Computed values

Task: estimate the r2SCAN+SOC result for Zr4HfSiN2 (P-6m2).
Answer: volume 16.7 Å³/atom

Q: What does r2SCAN+rVV10 give for C5H8Te3 (C2/c, #15) (at 2 GPa)?
A: The volume is 12.9 Å³/atom.

Q: What does MACE-MPA-0 (machine-learned potential) give for La2Pd4P3 (I-4m2)?
A: The volume is 19.1 Å³/atom.

Q: What does PBEsol give for CrRh3 (Pm-3m, #221) (-1% biaxial strain in the (001) plane)?
A: The volume is 12.9 Å³/atom.

Task: estimate the r2SCAN result for Sc4RhCu3 (P4/mmm).
Answer: volume 16.9 Å³/atom

Task: estimate the r2SCAN result for tantalum monoarsenide (TaAs) (I4_1md, #109) (+2% uniaxial strain along [100]).
Answer: volume 17.5 Å³/atom

Q: What does r2SCAN give for InGa3Sb2As2 (P3m1, #156) (+2.4% uniaxial strain along [1-100])?
A: The volume is 27.7 Å³/atom.

Task: estimate the MACE-MPA-0 (machine-learned potential) result for NaPdAu3C6N6 (P312, #149) (at 16 GPa).
Answer: volume 12.8 Å³/atom

Q: What does PBEsol give for CrAu2Ni (I-4m2) (-3.6% uniaxial strain along [110])?
A: The volume is 14.2 Å³/atom.

Q: What does PET-MAD-S 1.6 (machine-learned potential) give for Ge5S2SeTe2 (R-3m, #166)?
A: The volume is 23.1 Å³/atom.

Q: What does r2SCAN give for Hf4CuAg3Ge8 (I-42m)?
A: The volume is 17.3 Å³/atom.

Q: What does N12 give for LaAu4In2 (I4/mmm, #139)?
A: The volume is 20.9 Å³/atom.

Task: estimate the PET-OMat-S (machine-learned potential) result for Ge5Si5C2 (Cm, #8) (+0.8% uniaxial strain along [010]).
Answer: volume 17.9 Å³/atom

As measured, unstrained Tl2Te (C2/c) has a volume of 32.68 Å³/atom (293 K, diffraction).
Q: What does HSE06 give for thallous telluride (Tl2Te) (P-3m1, #164) (+1.5% biaxial strain in the (0001) plane)?
A: The volume is 37.9 Å³/atom.

Experimentally, C2H8N2 (P21/c) at ambient pressure has a volume of 7.04 Å³/atom (296 K, diffraction).
Q: What does r2SCAN+D3(BJ) give for C2H8N2 (P2_1/c, #14) (at 3 GPa)?
A: The volume is 5.9 Å³/atom.

Q: What does r2SCAN give for TaTiSi (P4/nmm, #129)?
A: The volume is 16.5 Å³/atom.